First-principles data

LDA gives TiPd2 (I4/mmm) (+2% uniaxial strain along [100]) a volume per atom of 14.4 Å³/atom.

As measured, RbH (Fm-3m) has a band gap of 4.91 eV (powder, optical transmission). HSE06 predicts that rock-salt RbH (Fm-3m) has a calculated bandgap energy of 3.93 eV.

PBEsol predicts that BaSrIn4O8 (Pm) has a hole effective mass (harmonic mean over directions) of 1.454 m_e, a G_VRH of 42.74 GPa, a Young's modulus (Voigt–Reuss–Hill average) of 113.3 GPa, a maximum zone-centre phonon frequency ω_max of the modelled cell of 550.6 cm-1, an energy relative to the composition-weighted average of BaIn2O4 and SrIn2O4 in their P21/m forms of 5.524 meV atom⁻¹ and a Voigt-Reuss-Hill Poisson ratio ν_VRH of 0.326.

TM predicts that InAl7Pd4 (P-43m) has a volume per atom of 17.5 Å³/atom.

r2SCAN+SOC predicts that HgNaRb2F6 (Fm-3m) has an enthalpy of formation of -2.34 eV atom⁻¹.

HSE06 predicts that Ag3Cd2 (Immm) ([001] axis strained uniaxially by -4.5%) has a calculated bandgap energy of 0.00 eV.

LDA predicts that In3AlN4 (P-43m) has a calculated smallest valence-to-conduction band gap at the same k-point of 0.549 eV.

GAM gives Sn2PbZnP3Sb (P1) (+0.5% (100) biaxial strain) a lowest optical phonon frequency at Γ (imaginary shown as negative) of 55.21 cm-1.

HSE06 predicts that PtRu3Lu2 (R-3m) has a lowest optical phonon frequency at Γ (imaginary shown as negative) of 80.41 cm-1.

r2SCAN predicts that Co3Fe6Si2Ge (C2/m) has an enthalpy of formation of -0.15 eV atom⁻¹.

SCAN predicts that V2InAlO8 (C2/m) (remark: doubtful: it includes the strain energy of another functional's geometry) has an enthalpy of formation of -2.60 eV atom⁻¹.

PET-OMat-S (machine-learned potential) predicts that Al2Cu2NiRhTa2 (P-4m2) has a C44 of 80.27 GPa, a Voigt-Reuss-Hill Poisson ratio ν_VRH of 0.372, a polycrystalline longitudinal sound velocity of 4.870 km/s, a transverse wave speed cT in a polycrystalline solid of 2.197 km/s and a Debye temperature derived from elastic moduli of 304.5 K.

r2SCAN predicts that Ni2GeSi (Pmc21) has a volume per atom of 12.6 Å³/atom.

vdW-DF2 gives Al3ScN4 (P3m1) (+1% (0001) biaxial strain) a volume per atom of 12.1 Å³/atom.

PBEsol gives NbLaCa2O6 (R3) (P = 16 GPa) a lowest optical phonon frequency at Γ (imaginary shown as negative) of 148.8 cm-1, a mean electronic dielectric constant ε∞ of 4.750, a direction-averaged n(0) of 2.179 and a double refraction (ne − no) of -0.071.

PET-OMAD-S (machine-learned potential) gives V4As2CN (P-3m1) an enthalpy of formation of -0.77 eV atom⁻¹.

When unstrained HgS (P3121) is measured, the band gap is 2.0 eV (red form). HSE06+D3 gives cinnabar (HgS) (P3221) (shear strain of +0.75% between the [0001] and [1-100] directions) a calculated smallest valence-to-conduction band gap at the same k-point of 2.612 eV, an E_strain of 0.073 meV atom⁻¹ and a shear stress of 0.061 GPa.

PBEsol predicts that HfTiSi2S8 (I-4m2) (-1.5% uniaxial strain along [100]) (remark: doubtful) has a total (electronic + ionic) dielectric constant of 18.5.

PBEsol gives ZrYSb (P4/nmm) a near-Fermi-level density of states (DOS, window half-width ≈ 0.2 eV) of 0.921 states/eV per atom, a G_VRH of 39.10 GPa, a Young's modulus (Voigt–Reuss–Hill average) of 102.5 GPa, a C11 of 112.1 GPa, a C12 of 86.28 GPa and a C13 of 62.16 GPa.

PET-OMAD-S (machine-learned potential) predicts that Ag2Rh3Sb (P-3m1) (+1.2% (0001) biaxial strain) has a volume per atom of 15.7 Å³/atom.

Experiment gives BaSi2 (P-3m1) a volume of 25.20 Å³/atom (diffraction). r2SCAN gives EuGe2-type BaSi2 a volume per atom of 25.5 Å³/atom.

r2SCAN predicts that In3PAs2 (I-4m2) has a lowest optical phonon frequency at Γ (imaginary shown as negative) of 52.94 cm-1, a mean phonon thermal conductivity κph at a temperature of 300 K of 31.45 W/(m K), a lattice thermal conductivity κ⊥ (normal to c) at 300 K of 33.15 W/(m K), a lattice thermal conductivity κL along c at 300 K of 28.05 W/(m K) and a mean phonon thermal conductivity κph at 300 K, excluding phonon-isotope scattering of 31.52 W/(m K).

MACE-MPA-0 (machine-learned potential) gives TaPt (Amm2) (on the lattice of MoPt) a lowest optical phonon frequency at Γ (imaginary shown as negative) of 94.86 cm-1.

r2SCAN0 gives SnIn4O8 (C2/m) a calculated bandgap energy of 3.81 eV.

r2SCANh gives ScZr2NbO8 (I-4) a calculated bandgap energy of 4.59 eV.

PBEsol gives LaTi2In3 (P4/mmm) a volume per atom of 22.1 Å³/atom.

r2SCAN+rVV10 gives Ni3Zn2Si (R-3m) an enthalpy of formation of -0.30 eV atom⁻¹.

SevenNet-0 (machine-learned potential) gives SnPtTa6 (Pm-3) a lowest optical phonon frequency at Γ (imaginary shown as negative) of 79.40 cm-1.

OFR2 gives In3RuMg2 (R-3m) a near-Fermi-level density of states (DOS, window half-width ≈ 0.4 eV) of 0.415 states/eV per atom.

In the lab, ZnGeN2 (Pna21) shows a band gap of 3.3 eV (orthorhombic). HSE06 gives orthorhombic ZnGeN2 (Pna21) a calculated bandgap energy of 3.28 eV.

WC predicts that Be2Li2PSb (P4mm) has a volume per atom of 15.4 Å³/atom.

BEEF-vdW predicts that ZnPt2Y (I4/mmm) has a volume per atom of 18.2 Å³/atom.